* cubic perovskite ZrBaO$_3$, uniaxial strain ∥ [111]: -2%: LDA volume 14.2 Å³/atom; vs measured: unstrained ZrBaO3 (Pm-3m): volume = 14.73 Å³/atom (diffraction)
* AlInTe$_3$ (space group P6$_3$/mmc), pressurized to 6 GPa: PBE (remark: doubtful) density of states within about 0.2 eV of the Fermi level 0.129 states/eV per atom
* ZrTiO4 (space group Cm), +1.6% uniaxial strain along [010]: PBEsol lattice constant a 12.72 Å, lattice constant b 3.927 Å, lattice constant c 6.744 Å, density 4.180 g/cm³, mean distance to the nearest neighbour 1.915 Å, shortest distance from O to its first shell of neighbours 1.741 Å; vs measured: unstrained ZrTiO4 (orthorhombic, Pbcn): density = 5.15 g/cm³ (theoretical density from unit cell)
* RbNaPb2Cl6 (space group P4/mmm): BLYP theoretical band gap 1.57 eV
* WSSe (space group P3m1): PET-OMat-S+D3(BJ) (machine-learned potential) formation energy -0.75 eV/atom
* wurtzite BN, -2.25% biaxial strain in (0001), no Poisson relaxation: B3PW91 theoretical smallest direct gap 10.13 eV; vs measured: BN (hexagonal (h-BN), P63/mmc): smallest direct gap = 6.4 eV (film, 300 K, photocurrent spectroscopy)
* Ti$_3$HfSi$_2$Ge$_2$ (space group Pm): r²SCAN+rVV10 density of states within about 0.2 eV of the Fermi level 0.280 states/eV per atom
* rock salt ThN (space group Fm-3m): r²SCAN lattice constant a 5.169 Å, density 11.83 g/cm³, mean distance to the nearest neighbour 2.585 Å; vs measured: a = 5.155 Å (B1 (NaCl)), density = 11.9 g/cm³
* Sc$_2$GeSiO$_7$ (space group Cm): rigid-ion Morse (force field) volume 12.1 Å³/atom
* MoHf$_3$N$_2$ (space group Amm2): MACE-MPA-0 (machine-learned potential) (remark: without LO-TO splitting) highest zone-center phonon frequency 500 cm-1
* ordered Mg$_{0.5}$Zn$_{0.5}$O (space group Pmn2$_1$), +1% (001) biaxial strain: PBEsol longest distance from O to its first shell of neighbours 2.035 Å, strain normal to the (001) plane -1.498 %
* Cr$_2$ZnO$_4$ (space group I4$_1$/amd): PET-OMat-S+D3(BJ) (machine-learned potential) (remark: doubtful) shear modulus (Hill average) 84.21 GPa, Young's modulus (Hill average) 217.9 GPa, Poisson's ratio (Hill average) 0.294, longitudinal speed of sound in a polycrystal 7.466 km/s, transverse speed of sound in a polycrystal 4.035 km/s, elastic Debye temperature 608.4 K